r²SCAN run on chalcopyrite AgGaS₂ finished: D_calc = 4.66 g/cm³, E_compound − E_competing phases = -71 meV per atom, atomization energy per atom = 3.54 eV atom⁻¹; vs lab value: density 4.702 g/cm³ (298 K)
r²SCAN run on TaN (P-62m) finished: ω_max(Γ) without LO-TO splitting = 697 cm-1, frequency of the lowest-lying optical mode = 150 cm-1, rms vibrational wavenumber = 452 cm-1
rev-vdW-DF2 run on NaOH·H₂O (Pc, #7) finished: net magnetization = 0.00 μ_B/atom
strained cells' levels (r2SCAN, without spin-orbit coupling) run on potassium titanium tungsten nitride K₂TiWN₄ (I4̄, #82), temperature: 300, bands: hse06, carriers: holes, doping: 19 finished: hole deformation potential Ξh = 3.2 eV
PBEsol run on TiRh6Ir3 (C2/m) finished: full-QHA αV/3 at room temperature (PBEsol) = 8.1 ppm/°C, PBEsol thermal expansion mode cancellation ratio −α_neg/α_pos at room temperature = 0.0 %, mismatch in average coefficient of linear thermal expansion (CLTE) between 300 and 1000 K against a reference of 8 × 10⁻⁶/K (PBEsol) = 0.2 ppm/°C
PET-OMAD, harmonic (on a structure that the potential relaxed and DFT didn't) run on thallium barium selenide Tl₂BaSe₄ (I422, #97), element: Ba finished: lowest Γ-point optical phonon frequency from a machine-learned potential (negative if imaginary) = 30 cm-1, maximum phonon frequency at Γ from a machine-learned interatomic potential (no NAC) = 199 cm-1, MLIP-predicted frequency of the softest cell-doubling mode (negative for an unstable mode) = 20 cm-1, largest imaginary phonon frequency from a machine-learning potential (given as negative, 0 if none) = 0 cm-1, upper limit of the phonon spectrum predicted by an ML potential = 199 cm-1, average phonon frequency from a machine-learning interatomic potential = 101 cm-1
HSE06 run on W3O6(BO3)2 (P31m) finished: theoretical band gap = 3.68 eV
r²SCAN run on palladium indium sulfide Pd₅InS (P4/mmm, #123) finished: minimum plasma energy ħω_p over all directions = 3.12 eV, intraband plasma frequency maximised over crystal directions = 3.52 eV, rms electron velocity at the Fermi level = 3.74 10⁵ m/s, bulk resistivity times mean free path, ρ0λ = 19.9 10⁻¹⁶ Ω m², resistivity–mean free path product along the most favorable axis = 19.2 10⁻¹⁶ Ω m², product of bulk resistivity and mean free path along the least favourable axis = 20.3 10⁻¹⁶ Ω m²
phonons alone in r2SCAN, at 300 K run on Hf-Tc-In compound Hf₂TcIn (P4/mmm, #123) finished: electronic mean free path ℓ at room temperature = 13.7 nm
r²SCAN run on vanadium beryllium carbide VBe₄C₃ (R3̄m, #166) finished: volume per atom = 7.3 Å^3/atom
HSE06 run on calcium magnesium titanium oxide CaMgTi₂O₆ (R3, #146) finished: theoretical band gap = 5.26 eV
HSE06 run on GaTeI (P21/c) finished: theoretical band gap = 2.53 eV
isotropic Eliashberg theory in PBEsol run on Y-Ag-Bi compound YAgBi₂ (P4/nmm, #129) finished: isotropic Eliashberg Tc = 0.0 K
Boltzmann equation in PET-MAD, on a structure that the potential relaxed and DFT didn't run on OsSbP (P2/m, #10), temperature: 300 finished: coherence (tunnelling) conductivity normalised to total κL at room temperature (BTE, MLIP force constants) = 1 %, relative weight of the four-phonon channel in the scattering of phonons that carry heat, from MLIP-based Boltzmann transport at room temperature = 3 %, mean free path above which phonons carry half of the heat at room temperature (Boltzmann transport, machine-learned potential) = 57.5 nm
r²SCAN run on Mg-Cu-Sn compound Mg₃Cu₂Sn₃ (Imm2, #44) finished: heat of formation = -0.11 eV atom⁻¹
r2SCAN+rVV10 run on CuSe₂Cl (P2₁/c, #14) finished: DOS effective mass of electrons mde = 0.95 mₑ, electron effective mass in the lightest direction = 0.65 mₑ, maximum directional electron effective mass = 1.94 mₑ, energy separation to the next conduction band at the CBM = 0.50 eV, hole density-of-states effective mass = 3.29 mₑ, mh* along the lightest direction = 0.99 mₑ
r2SCAN+rVV10 run on cesium lead fluoride CsPbF₃ (R3m, #160) finished: volume per atom = 21.8 Å^3/atom; vs lab value: CsPbF3 (Pm-3m): volume 22.12 Å³/atom (diffraction)
r2SCAN, from the optical spectrum run on tetragonal GeP (I4mm) finished: Drude plasma frequency = 8.24 eV
HSE06 run on barium zinc phosphide BaZnP₂ (P2₁/m, #11) finished: theoretical band gap = 0.00 eV
isotropic Eliashberg theory in PBEsol run on Li-Ag-Sn compound Li₂AgSn (F4̄3m, #216) finished: isotropic Eliashberg Tc = 0.0 K
r2SCAN+D4 run on RhI₂Br (C2/m, #12) finished: heat of formation = -0.42 eV atom⁻¹
r2SCAN, of the electrons alone run on InC2N3 (P-1) finished: optical index n = 2.334, Δn = 0.751
r²SCAN run on niobium cobalt gallium antimonide Nb₂Co₂GaSb (P4̄m2, #115) finished: D_calc = 8.37 g/cm³, atomization energy per atom = 4.99 eV atom⁻¹
r²SCAN run on K₂ZrTeO₆ (Fm3̄m, #225) finished: volume per atom = 13.0 Å^3/atom
r2SCAN+rVV10 run on BaSrNI (R-3m) finished: heat of formation = -1.32 eV atom⁻¹
r2SCAN+rVV10, from the elastic constants run on sodium gold selenide NaAuSe (Pnma, #62) finished: polycrystalline longitudinal sound velocity = 2.18 km/s, vt (polycrystal) = 1.08 km/s, ΘD (elastic) = 122 K
r2SCAN+rVV10 run on PdAu2Cl4 (I4/m) finished: volume per atom = 26.8 Å^3/atom
r²SCAN run on TlSnIF₂ (Cm, #8) finished: heat of formation = -1.70 eV atom⁻¹
r²SCAN run on sodium lithium fluoride Na₂LiF₃ (C2/m, #12) finished: heat of formation = -2.98 eV atom⁻¹
r²SCAN run on TiAl3-type Pd3In (I4/mmm) finished: D_calc = 11.27 g/cm³, E_compound − E_competing phases = 6 meV per atom, atomization energy per atom = 4.17 eV atom⁻¹, D(EF) = 0.34 per eV per atom
r²SCAN run on yttrium bismuth oxide Y₃Bi₅O₁₂ (I4̄3m, #217) finished: net magnetization = 0.00 μ_B/atom
HSE06 run on cesium zinc indium fluoride CsZnInF₆ (Imma, #74) finished: theoretical band gap = 5.45 eV